crystal & space group & case & method & average volume per atom [Å³/atom] & measured \\
\hline
β-N$_{4}$Si$_{3}$ & - & +4.5% uniaxial deformation along [11$\bar{2}$0] & MACE-MPA-0+D3(BJ) (machine-learned potential) & 10.6 & unstrained N4Si3 (P63/m): volume = 10.39 Å³/atom (200 K, diffraction) \\
N$_{2}$NbTa & Imm2 & - & DFT-PBE & 10.9 & - \\
In5N2As3 & C2 & - & PET-OMat-S+D3(BJ) (machine-learned potential) & 22.4 & - \\
GaInSb$_{2}$ & P3m1 & - & DFT-PBE & 33.3 & - \\
Cr3Si-type Nb$_{3}$Si & - & - & DFT-PBEsol & 16.2 & Nb3Si (Pm-3m): volume = 18.79 Å³/atom (diffraction) \\
Ge$_{2}$O$_{10}$Sn$_{3}$ & Cmmm & - & MACE-MPA-0 (machine-learned potential) & 11.4 & - \\
Ge$_{4}$S$_{2}$SeTe & Pm & +1% biaxial strain parallel to (001) & DFT (LDA) & 21.7 & - \\
CrVO4-type FeO$_{4}$P & - & spin polarization neglected & DFT (LDA) & 9.1 & FeO4P (P3121): volume = 13.73 Å³/atom (diffraction) \\
O$_{6}$SnSrTi$_{2}$ & Amm2 & - & revPBE & 14.3 & - \\
ZrV6Pb2O18 & P1 & - & PBE+U & 12.4 & - \\
In$_{2}$N$_{4}$ScY & R3m & - & DFT-PBEsol & 12.6 & - \\
Ba$_{2}$ClP & R$\bar{3}$m & +1.6% uniaxial deformation along [11$\bar{2}$0] & PET-OMat-S (machine-learned potential) & 36.6 & unstrained Ba2ClP (R-3m): volume = 35.15 Å³/atom (diffraction) \\
Au$_{3}$CuSn$_{4}$ & C2/m & +2% biaxial strain parallel to (001) & SevenNet-0 (machine-learned potential) & 22.9 & - \\
Ge3SiO8 & Cmmm & +1.5% biaxial strain in the (100) plane & DFT-r2SCAN & 9.2 & - \\
K$_{2}$S$_{3}$ & Cmc2$_{1}$ & - & PET-OMat-S (machine-learned potential) & 28.4 & volume = 27.08 Å³/atom (diffraction) \\
GaInMn$_{2}$Ni$_{4}$ & R$\bar{3}$m & -2.4% uniaxial deformation along [1$\bar{1}$00] & PET-OMat-S (machine-learned potential) & 12.9 & - \\